compound  space group  case  functional  remark  result  measured
intermetallic Ni4W  I4/m  -  r2SCAN meta-GGA  -  E_f -0.06 eV/atom  -
AlGa4P4Sb  Imm2  -  HSE06 hybrid DFT  -  lattice parameter a 3.955 Å; lattice parameter b 19.83 Å; c lattice constant 5.593 Å; volumetric mass density 4.176 g/cm³; mean distance to the closest neighbouring atom 2.393 Å; minimum distance from P to its nearest neighbors 2.362 Å  -
yttrium lithium fluoride (YLi5F8)  I-4m2  -  r2SCAN meta-GGA  -  V/N 9.9 Å³/atom  -
BaB2HfO6  R-3  -  MACE-MPA-0+D3(BJ) (machine-learned potential)  -  GH 42.62 GPa; VRH Young's modulus 111.8 GPa; elastic constant C11 227.1 GPa; elastic constant C12 69.48 GPa; elastic constant C13 64.25 GPa; elastic constant C33 105.5 GPa  -
palladium copper arsenide (PdCu4As)  F-43m  -  SCAN  -  mean density of states in a window of roughly ±0.2 eV centred on EF 0.404 states/eV per atom  -
α-TeO2  P41212  -1% biaxial strain in the (110) plane  r2SCAN meta-GGA  -  V/N 14.8 Å³/atom  unstrained TeO2 (P41212): volume 14.66 Å³/atom (diffraction)
CsRbPbBrI3  Imm2  -  optB88-vdW  -  average electron effective mass 0.22 m_e  -
K2SO4  I4/mmm  -  TM  -  V/N 12.6 Å³/atom  K2SO4 (Pnma): volume 15.22 Å³/atom (100 K, diffraction)
intermetallic YScCu  I4mm  -  DFT (PBEsol)  -  mean density of states in a window of roughly ±0.2 eV centred on EF 1.434 states/eV per atom; average band velocity magnitude at EF 1.760 10⁵ m/s; GH 31.36 GPa; VRH Young's modulus 81.02 GPa; elastic constant C11 98.63 GPa; elastic constant C12 50.54 GPa  -
L12 Al3Ti  Pm-3m  strained +3% in shear between [110] and [001]  DFT (PBEsol)  -  mean density of states in a window of roughly ±0.2 eV centred on EF 0.591 states/eV per atom; average band velocity magnitude at EF 5.145 10⁵ m/s; E(ε) − E(0) 3.621 meV/atom; tangential stress 2.541 GPa  -
AlKSiO4  I-4  -  DFT (PBEsol)  -  average electron effective mass 0.50 m_e  -
Sc3RhZn2  P4/mmm  -  DFT (PBEsol)  -  bulk modulus B 100 GPa  -
SrSnV2O8  P-3m1  -  DFT (PBEsol)  doubtful: two programs disagree under PBEsol  polycrystalline P-wave velocity 5.211 km/s  -
4H-SnS2  -  -  PET-OMat-S+D3(BJ) (machine-learned potential)  -  V/N 22.7 Å³/atom  -
cesium rubidium potassium iodide (Cs2RbKI4)  Cmmm  -  DFT (PBEsol)  -  GH 4.87 GPa; VRH Young's modulus 12.67 GPa; maximum zone-centre vibrational frequency of the computational cell 88.26 1/cm; E_mix (ref. Rb3KI4 and Cs3KI4, both Cmmm) 9.313 meV/atom; VRH Poisson's ratio 0.302; polycrystalline P-wave velocity 2.173 km/s  -
Ag2GaAl2  P-3m1  -  DFT (PBEsol)  -  bulk resistivity × MFP, c direction 12.69 10⁻¹⁶ Ω m²  -
TiRh5  Cmmm  -1% uniaxial strain along [001]  DFT (PBEsol)  -  mean density of states in a window of roughly ±0.2 eV centred on EF 1.069 states/eV per atom; E(ε) − E(0) 1.205 meV/atom; σ (uniaxial, tension positive) -2.817 GPa  -
TiCsKRbOF5  Imm2  -  HSE06 hybrid DFT  without LO-TO splitting  ω_max(Γ) 888 1/cm  -
intermetallic Pt2AgAu  P2/m  +1% (001) biaxial strain  DFT (PBEsol)  without LO-TO splitting  ω_max(Γ) 196 1/cm  -
intermetallic Pd2InAl  P4/mmm  -  DFT-LDA  -  V/N 15.2 Å³/atom  -
iron platinum boride (FePt3B2)  Fmm2  -  r2SCAN meta-GGA  -  V/N 11.7 Å³/atom  -
In4GaPAs4  Imm2  -1.6% uniaxial strain along [010]  r2SCAN+SOC  -  calculated electronic band gap 0.23 eV  -
Zn5MgS5Se  P3m1  -  CAM-B3LYP  -  calculated min. direct gap 5.582 eV  -
intermetallic PtAu  P4/nmm  -  SG4  -  E_f 0.03 eV/atom  -
silver thallium tantalum oxide (AgTl2TaO4)  Cm  -  SevenNet-l3i5 (machine-learned potential)  -  E_f -1.49 eV/atom  -
intermetallic La2Co3Ni  R-3m  -  r2SCAN meta-GGA  doubtful: it relaxed to a cell whose proportions differ from the given one's by over 8%  polycrystalline P-wave velocity 3.869 km/s; aggregate shear-wave velocity VS 1.883 km/s; Debye temperature from elastic constants 245.5 K  -
D019 Ir3Mo  -  -  WC  -  mean density of states in a window of roughly ±0.2 eV centred on EF 0.598 states/eV per atom  -
copper zinc lead selenide (Cu2ZnPbSe4)  I-42m  -  r2SCAN+rVV10  -  calculated electronic band gap 0.00 eV  -
strontium aluminum palladium germanide (SrAlPdGe2)  I-4m2  -  BLYP  -  V/N 21.9 Å³/atom  -
Al2AsSb  P-4m2  -  WC  -  hole conductivity effective mass (directional harmonic mean) 0.184 m_e  -
intermetallic BaSrPdAg  F-43m  -  HISS  -  V/N 30.7 Å³/atom  -
ZnAl2SnAs4  I-42m  -  DFT-LDA  without LO-TO splitting  ω_max(Γ) 365 1/cm  -